Calculated properties

With DFT (PBEsol), we obtain for BeZnTe2 (space group P-4m2) ((001)-plane biaxial strain: -1.5%) a V/N of 24.5 Å³/atom.

With MACE-MPA-0 (machine-learned potential), we obtain for Ti4NbGa3 (space group I4/mmm) a V/N of 16.2 Å³/atom.

With PET-OMat-S (machine-learned potential), we obtain for Ag6SeO6 (space group R-3) (-2% biaxial strain in the (11-20) plane) a V/N of 14.2 Å³/atom.

With r2SCAN meta-GGA, we obtain for Be2CuGaTe4 (space group I-42m) a V/N of 25.0 Å³/atom.

With PET-OMat-S (machine-learned potential), we obtain for Y3Ni3Mg2N2 (space group R-3m) a V/N of 16.9 Å³/atom.

With vdW-DF-cx, we obtain for antimony trihydride (space group Ama2) a V/N of 18.4 Å³/atom.

With DFT (PBEsol), we obtain for La12Sn3Al (space group P4/mmm) a V/N of 30.0 Å³/atom.

With optPBE-vdW, we obtain for AgCu3Au3In (space group P-6m2) (P = 6 GPa) a V/N of 15.9 Å³/atom.

Calculations on A15 Mo3Pt ((001)-plane biaxial strain: +1%) with MEAM (force field) yield a V/N of 14.9 Å³/atom. As measured, unstrained Mo3Pt (Pm-3n) has a volume of 15.50 Å³/atom (diffraction).

Calculations on C16H22Se8 (space group P-1) with rVV10 yield a V/N of 12.9 Å³/atom.

With r²SCAN+D3(BJ), we obtain for C12H8N2Te4 (space group P-1) (P = 1 GPa) a V/N of 12.3 Å³/atom.

With r²SCAN+D3(BJ)-ATM, we obtain for Ca6Tl2O (space group Fm-3m) a V/N of 26.7 Å³/atom.

Calculations on Al6NP4As (space group P3m1) (P = 8 GPa) with rSCAN yield a V/N of 17.7 Å³/atom.

With DFT (PBEsol), we obtain for ScInGaAlO6 (space group R3) a V/N of 10.3 Å³/atom.

With DFT (PBEsol), we obtain for Ba2TlNbO6 (space group R-3) (uniaxial [0001] strain of +0.8%) a V/N of 14.8 Å³/atom.

With rev-vdW-DF2, we obtain for cadmium indium sulfide (space group R-3m) a V/N of 21.9 Å³/atom. As measured, CdIn2S4 (Fd-3m) has a volume of 22.48 Å³/atom (diffraction).